Calculated properties

Q: What does rev-vdW-DF2 give for AlB2-type magnesium diboride?
A: The ΔE$_f$ is -0.15 eV/atom.
In experiments on it, the formation enthalpy is -55.66 kJ/mol (calorimetry).

Q: What does revPBE+D3 give for Ba2In2Se5 (Pbca)?
A: The cell length a is 12.177 Å, the b-axis lattice constant is 13.608 Å and the c lattice constant is 13.045 Å.
In the lab, it shows a = 12.225, b = 13.657, c = 13.182 Å (diffraction, on the paper's own axes).

Q: What does vdW-DF2 give for Cr$_{23}$C$_6$ (Fm-3m, #225)?
A: The ΔE$_f$ is 0.03 eV/atom.
In the lab, it shows a formation enthalpy of -87.2 kcal/mol (298 K).

Q: What does BEEF-vdW give for 2H-molybdenum diselenide (P6$_3$/mmc, #194)?
A: The bulk modulus B$_0$ is 29 GPa.
As measured, it has a bulk modulus of 45.7 GPa (2H, high-pressure X-ray diffraction).

Q: What does HSE06 give for CoGa$_3$ (P4$_2$/mnm, #136)?
A: The cell length a is 6.189 Å and the c lattice constant is 6.375 Å.
In experiments on it, a = 6.26, c = 6.48 Å (CoGa3 type, tP16).

Task: estimate the vdW-DF-cx result for La$_3$CuGeSe$_7$ (P6$_3$, #173).
Answer: cell length a 10.647 Å and c lattice constant 6.103 Å
Measurements on it find a = 10.62 Å (hexagonal).

Task: estimate the r2SCAN0 result for Cu$_3$SbSe$_3$ (Pnma, #62) (at the r²SCAN equilibrium geometry).
Answer: computed energy band gap 2.12 eV
In experiments on it, the optical gap is 0.95 eV (roughly, from a Tauc plot for an indirect gap, at room temperature, by optical absorption, on a powder).

Q: What does PBE give for cubic Laves phase CaAl$_2$?
A: The orientation-averaged shear modulus G is 40.5 GPa, the aggregate Young's modulus is 98.1 GPa, the isotropic Poisson's ratio is 0.209, the elastic stiffness c11 is 111 GPa, the elastic stiffness c12 is 28.7 GPa and the elastic stiffness c13 is 28.7 GPa.
Experiment gives it a Young's modulus of 85.5 GPa (nanoindentation) and a C11 of 97 GPa.

Q: What does HSEsol give for filled skutterudite Fe₄CeP₁₂ (Im3̄)?
A: The ΔE$_f$ is -0.57 eV/atom.

Q: What does HSE06+D3 give for cubic perovskite KMnF3 (Pm-3m)?
A: The elastic stiffness c33 is 130 GPa, the elastic stiffness c44 is 25.7 GPa and the elastic stiffness c66 is 25.7 GPa.
As measured, it has a C44 of 27.27 GPa (perovskite, 293 K, sound velocity).

Task: estimate the MS2 result for hcp ruthenium metal.
Answer: orientation-averaged shear modulus G 218 GPa, aggregate Young's modulus 542 GPa, isotropic Poisson's ratio 0.243, elastic stiffness c11 634 GPa, elastic stiffness c12 206 GPa and elastic stiffness c13 192 GPa
Measurements on it find a shear modulus of 172.6 GPa, a Young's modulus of 414 GPa (hcp, 293 K, static), a Poisson's ratio of 0.25 (hcp), a C11 of 562.6 GPa (hcp, single crystal, 298 K), a C12 of 187.8 GPa (hcp, single crystal, 298 K, adiabatic) and a C13 of 175 GPa (single crystal, 295 K, picosecond acoustics).

Q: What does vdW-DF3-opt2 give for CsLaP$_4$O$_{12}$ (P2$_1$, #4)?
A: The cell length a is 7.241 Å, the b-axis lattice constant is 9.319 Å, the c lattice constant is 8.838 Å and the lattice parameter β is 99.37 degrees.

Q: What does PET-OMATPES (a learned potential that was trained on r2SCAN), at its own relaxed structure and not DFT's give for cubic Laves phase ZrCo$_2$?
A: The ΔE$_f$ is -0.23 eV/atom.
As measured, ZrCo2 (Fd-3m) has a formation enthalpy of -107 kJ/mol (298 K, direct synthesis calorimetry).

Task: estimate the BLYP result for nickel(II) orthosilicate spinel.
Answer: ΔE$_f$ -1.58 eV/atom
When it is measured, the formation enthalpy is -2.058 eV/atom (powder, 298.15 K).

Task: estimate the optB88-vdW result for cubic ETO.
Answer: bulk modulus B$_0$ 186 GPa
When EuTiO3 (Pm-3m) is measured, the bulk modulus is 180.9 GPa (cubic perovskite, powder, 300 K, high-pressure x-ray diffraction).

Q: What does HSE06 give for In(OH)$_3$ (indium(III) hydroxide) (R-3, #148)?
A: The computed minimum direct band gap is 4.77 eV.
In the lab, In(OH)3 (cubic, Im-3) shows a band gap of 4.99 eV (powder, UV-vis diffuse reflectance).

Q: What does PBE give for hexagonal rhenium diboride (P6$_3$/mmc, #194)?
A: The cell length a is 2.910 Å and the c lattice constant is 7.497 Å.
In experiments on ReB2 (P63/mmc), a = 2.899 Å (hexagonal ReB2, synchrotron powder XRD).

Task: estimate the PBE0 result for Ba$_3$GeS$_5$ (Pnma, #62).
Answer: ΔE$_f$ -1.80 eV/atom

Task: estimate the PBEsol result for Ca$_3$Cr$_2$Si$_3$O$_{12}$ garnet.
Answer: elastic stiffness c33 294 GPa, elastic stiffness c44 79.4 GPa and elastic stiffness c66 79.4 GPa
Experimentally, Ca3Cr2Si3O12 (Ia-3d) has a C44 of 84 GPa (uvarovite, garnet, single crystal, 298 K).

Task: estimate the B3LYP result for scheelite-type hafnium germanate.
Answer: computed minimum direct band gap 6.47 eV

Task: estimate the revPBE+D3 result for Ba$_3$V$_4$O$_{13}$ (C2/c, #15).
Answer: ε$_{inf}$ 3.47

Q: What does revPBE+D3 give for hexagonal Laves phase TaFe$_2$?
A: The spin magnetic moment of Ta is 0.09 μB and the spin magnetic moment of Fe is 1.20 μB.

Q: What does BLYP give for La$_3$LuSe$_6$ (Pnnm, #58)?
A: The average volume per atom is 29.3 Å³/atom.
Experimentally, it has a volume of 26.68 Å³/atom (193 K, diffraction).

Task: estimate the HSE06 result for KSb$_5$S$_8$ (Pc, #7).
Answer: cell length a 8.502 Å, b-axis lattice constant 19.807 Å, c lattice constant 12.553 Å and lattice parameter β 132.35 degrees

Task: estimate the PET-OMATPES (a learned potential that was trained on r2SCAN), at its own relaxed structure and not DFT's result for GaBr$_3$ (gallium(III) bromide) (P2$_1$/c, #14).
Answer: average volume per atom 34.9 Å³/atom
When it is measured, the volume is 32.76 Å³/atom (diffraction).

Q: What does BLYP give for CeCo₃B₂ (P6/mmm)?
A: The ΔE$_f$ is -0.41 eV/atom.

Task: estimate the rev-vdW-DF2 result for niobium tin carbide MAX phase.
Answer: ΔE$_f$ -0.49 eV/atom

Task: estimate the r2SCAN+D4 result for PtTe (R-3m, #166).
Answer: cell length a 3.968 Å and c lattice constant 20.269 Å
When it is measured, a = 3.961, c = 19.815 Å (ZrCl-type rhombohedral, 200 K, hexagonal setting, single crystal x-ray diffraction).

Q: What does PBE+D3 give for Sr2AlNbO6 (Fm-3m)?
A: The ΔE$_f$ is -3.09 eV/atom.

Task: estimate the r2SCAN+D3 result for rock-salt YSb (Fm-3m).
Answer: average volume per atom 29.4 Å³/atom
Experimentally, it has a volume of 29.28 Å³/atom (diffraction).

Q: What does r2SCAN give for GdAs (gadolinium arsenide) (Fm-3m, #225)?
A: The average volume per atom is 25.6 Å³/atom.
Experiment gives it a volume of 25.08 Å³/atom (diffraction).

Task: estimate the vdW-DF2 result for wurtzite gallium(III) nitride.
Answer: cell length a 3.279 Å and c lattice constant 5.359 Å
Experiment gives it a = 3.188, c = 5.183 Å (wurtzite).